Simulation summary

compound, symmetry, case, experiment, method, remark, volume [Å³ per atom]
TaNb5Mo6Al4, C2, -, -, DFT-r2SCAN, -, 16.2
Li5BiO, "F-43m, No. 216", at 2 GPa, -, DFT-PBEsol, -, 15.8
LuAgPF, R3m, at 4 GPa, -, SevenNet-l3i5+D3(BJ) (machine-learned potential), -, 15.5
BaCo2Bi2O, "P4/mmm, No. 123", -, -, DFT-PBE, -, 22.6
Re3B, Cmcm, -, volume 12.21 Å³/atom (diffraction), DFT-PBE, -, 12.5
Zn6STe5, P-4m2, -, -, DFT-r2SCAN, -, 26.9
AuB3As3, "Pm, No. 6", -, -, PET-MAD-S 1.6 (machine-learned potential), -, 18.4
ordered Sn0.3Si0.7, "I-4m2, No. 119", +0.75% uniaxial strain parallel to [001], -, PET-OMAD-S (machine-learned potential), -, 23.8
LuNbO4, P-4m2, -, -, PBE+rVV10L, -, 11.4
MoSTe, "R3m, No. 160", -1.6% biaxial strain parallel to (0001), -, rev-vdW-DF2, -, 20.8
cubic potassium hexachlorotellurate, -, at 1 GPa, K2TeCl6 (Fm-3m) at ambient pressure: volume 28.96 Å³/atom (diffraction), DFT-r2SCAN, -, 27.7
Ga2AlN3, "Cm, No. 8", +1.5% biaxial strain parallel to (100), -, MACE-MPA-0 (machine-learned potential), -, 11.6
CSi7, "P3m1, No. 156", at 1.5 GPa, -, DFT-PBEsol, -, 17.2
Co2Ni2PbGe, "P3m1, No. 156", at 5 GPa, -, CHGNet 0.3.0 (machine-learned potential), doubtful: it relaxed to a cell whose proportions differ from the given one's by over 8%, 13.7
2H-tungsten diselenide, -, -, volume 20.15 Å³/atom (diffraction), optB88-vdW, -, 21.5
BaCa2As2, P-3m1, -, -, PET-OMat-S (machine-learned potential), -, 33.5